Computed values

Q: What does r2SCAN give for Cd4SSe2Te (space group P3m1) (-1% biaxial strain in the (0001) plane)?
A: The strain normal to the (0001) plane is 0.901 %.

Task: estimate the PBE+D3(BJ) result for Ag4FCl3 (space group P4/mmm) (-0.5% biaxial strain in the (110) plane).
Answer: mean electron mass 0.29 electron masses

Q: What does HSE06 give for GeMnO₃ ilmenite (at 20 GPa)?
A: The net moment is 0.00 μB per atom.

Task: estimate the PET-OMat-S (machine-learned potential) result for Al4NPAs2 (space group P-42m) (remark: without LO-TO splitting).
Answer: top optical phonon 476 cm⁻¹

Task: estimate the r2SCAN result for olivine-type AsLiMnO₄ (remark: not the ground state).
Answer: largest spin moment on one atom 4.220 μB

Task: estimate the PBEsol result for HgITe₂ (space group Pmma).
Answer: energy of formation -0.12 eV per atom

Q: What does PBEsol give for CuZr (space group Pm3̄m) (-1% biaxial strain in the (111) plane)?
A: The mean Fermi velocity is 3.012 10⁵ m/s, the energy relative to the unstrained cell is 2.364 meV/atom and the mean in-plane stress, positive in tension is -1.978 GPa.

Q: What does HSE03 give for ordered AlP₀.₇₅As₀.₂₅ (space group R3m) (+6.75% shear strain between [1-100] and [0001])?
A: The theoretical smallest direct gap is 2.439 eV.

Q: What does PBE give for GaS₄SbSn (space group I4̄m2) (remark: doubtful: it includes the strain energy of another functional's geometry)?
A: The energy of formation is -0.27 eV per atom.

Task: estimate the LDA result for ordered Ge₀.₅Si₀.₅O₂ (space group Cmmm) (+2% biaxial strain in the (001) plane, other dimensions held).
Answer: mean electron mass 0.36 electron masses

Q: What does r2SCAN+rVV10 give for PbO-type FeSe (remark: not the ground state; doubtful)?
A: The volume is 18.1 Å³ per atom.
As measured, FeSe (P4/nmm) has a volume of 19.65 Å³/atom (293 K, diffraction).

Q: What does PBE give for GeSbScTe₄ (space group I4̄m2) (-0.75% biaxial strain in the (001) plane)?
A: The strain normal to the (001) plane is 0.120 %.